Calculated properties

Ir (R-3m) / LDA / calculated electronic band gap 0.0 eV [expt.: Ir (Fm-3m): band gap = 0 eV (a metal, no gap)]
Al2Fe3Ti(101) surface (P4/mmm, No. 123), 10.9 Å slab / PBEsol (remark: doubtful) / calculated electronic band gap 0.0 eV
H4NF (P-43m) / rVV10 / calculated electronic band gap 6.4 eV
Cu2La2O5(100) surface (C2/m, No. 12), 6.1 Å slab / PBEsol+DMFT / calculated electronic band gap 0.0 eV
F4LiMn(010) surface (P21/c, No. 14), 4.6 Å slab / HSEsol / calculated electronic band gap 4.9 eV
Mo3NbW(110) surface (I4mm, No. 107), 8.9 Å slab / HSE06 / calculated electronic band gap 0.0 eV
Ru4TaTi3(110) surface (P4/mmm, No. 123), 10.9 Å slab / HSE06 / calculated electronic band gap 0.0 eV
AgCu2Mg3 (P4/mmm, No. 123) / HSE06 / calculated electronic band gap 0.0 eV
In2SnTi5(100) surface (I4/mmm, No. 139), 10.3 Å slab / HSE06 / calculated electronic band gap 0.0 eV
BC4CuN4 (P-43m, No. 215) / r2SCAN / calculated electronic band gap 3.4 eV
CaSr2Zn9 (C2/m, No. 12) / HISS / calculated electronic band gap 0.0 eV
Ca2SrZn3 (P4/mmm, No. 123) / mTASK / calculated electronic band gap 0.0 eV
Bi2CoHf4(101) surface (I4/mcm, No. 140), 11.5 Å slab / HSE06 / calculated electronic band gap 0.0 eV
Al4V5(110) surface (I4/mmm, No. 139), 12.2 Å slab / r2SCAN+D3(BJ) / calculated electronic band gap 0.0 eV
In6La (P4/nbm, No. 125) / MS-PBEl / calculated electronic band gap 0.0 eV
InTi8(100) surface (I4/mmm, No. 139), 13.3 Å slab / r2SCAN / calculated electronic band gap 0.0 eV